DFT results

Experimentally, LaPb3 (Pm-3m) at ambient pressure has a volume of 30.16 Å³/atom (diffraction). r2SCAN+D3(BJ) predicts that LaPb₃ (Pm3̄m, #221) (8 GPa) has a volume of 26.4 Å³ per atom.

As measured, HgF2 (Fm-3m) has a volume of 14.17 Å³/atom (diffraction). PET-OMAD-S (machine-learned potential) gives HgF2 (Fm-3m) a volume of 14.1 Å³ per atom.

optB88-vdW gives TiAgGa2 (P3m1) a volume of 17.5 Å³ per atom.

PBEsol predicts that Ir₃Rh (Pm3̄m, #221) has a volume of 13.9 Å³ per atom.

Experiment gives LaScO3 (Pnma) at ambient pressure a volume of 13.31 Å³/atom (diffraction). PBEsol predicts that LaScO3 (P-6m2) (at 1.5 GPa) has a volume of 18.1 Å³ per atom.

When unstrained Na2S (Fm-3m) is measured, the volume is 23.39 Å³/atom (diffraction). rVV10 predicts that antifluorite disodium sulfide (Fm3̄m, #225) (under biaxial strain of +2% in the (001) plane) has a volume of 23.7 Å³ per atom.

In the lab, RuAl (Pm-3m) shows a volume of 13.39 Å³/atom (diffraction). SevenNet-0 (machine-learned potential) predicts that B2 ruthenium aluminide (Pm3̄m, #221) has a volume of 13.6 Å³ per atom.

PBEsol predicts that AlP2 (P6/mmm) has a volume of 15.0 Å³ per atom.

Experiment gives LaSF (P4/nmm) a volume of 19.09 Å³/atom (diffraction). PBEsol gives LaSF (P4/nmm) a volume of 18.4 Å³ per atom.

When ZrC (Fm-3m) at ambient pressure is measured, the volume is 12.98 Å³/atom (298 K, diffraction). PBE predicts that rock-salt ZrC (Fm-3m) (at 4 GPa) has a volume of 12.8 Å³ per atom.

r²SCAN gives ZrTaSi2 (R-3m) a volume of 18.2 Å³ per atom.

PBEsol gives Cu4BrCl3 (P-43m) a volume of 19.3 Å³ per atom.

PBEsol gives Al₃BN₄ (P6₃mc, #186) a volume of 9.2 Å³ per atom.

PET-OMAD-S (machine-learned potential) predicts that Ta₃NbC₄ (I4/mmm, #139) has a volume of 11.0 Å³ per atom.

Measurements on NbC (Fm-3m) at ambient pressure find a volume of 11.16 Å³/atom (diffraction). PBEsol gives rock-salt NbC (Fm-3m) (at 6 GPa) a volume of 10.8 Å³ per atom.

As measured, BeO (P63mc) has a volume of 6.90 Å³/atom (diffraction). PBEsol predicts that wurtzite BeO (P63mc) has a volume of 6.8 Å³ per atom.

In experiments on unstrained PdCu3 (Pm-3m), the volume is 12.56 Å³/atom (diffraction). PBEsol predicts that L12 PdCu₃ (Pm3̄m, #221) (under biaxial strain of -0.8% in the (001) plane) has a volume of 12.1 Å³ per atom.

PBE+D3(BJ) gives B₂AsN (P4̄m2, #115) a volume of 9.5 Å³ per atom.

When unstrained PtS (P42/mmc) is measured, the volume is 18.36 Å³/atom (diffraction). PBE gives cooperite (platinum monosulfide) (uniaxial [001] strain of -1.5%) a volume of 19.0 Å³ per atom.

LDA gives CuRu₃ (P6̄m2, #187) a volume of 12.8 Å³ per atom.

Experiment gives unstrained ZnS (F-43m) a volume of 19.84 Å³/atom (diffraction). PBE+D3(BJ) gives zinc-blende ZnS (uniaxial [111] strain of -1%) a volume of 19.3 Å³ per atom.

Measurements on unstrained HfZn2 (Fd-3m) find a volume of 16.34 Å³/atom (diffraction). PBEsol gives C15 HfZn2 (Fd-3m) (-0.8% biaxial strain in the (001) plane) a volume of 15.6 Å³ per atom.

In the lab, YGa2 (P6/mmm) shows a volume of 21.05 Å³/atom (diffraction). r²SCAN gives YGa₂ (P6/mmm, #191) a volume of 20.8 Å³ per atom.

r²SCAN predicts that Ta₂RuCu (I4/mmm, #139) has a volume of 15.2 Å³ per atom.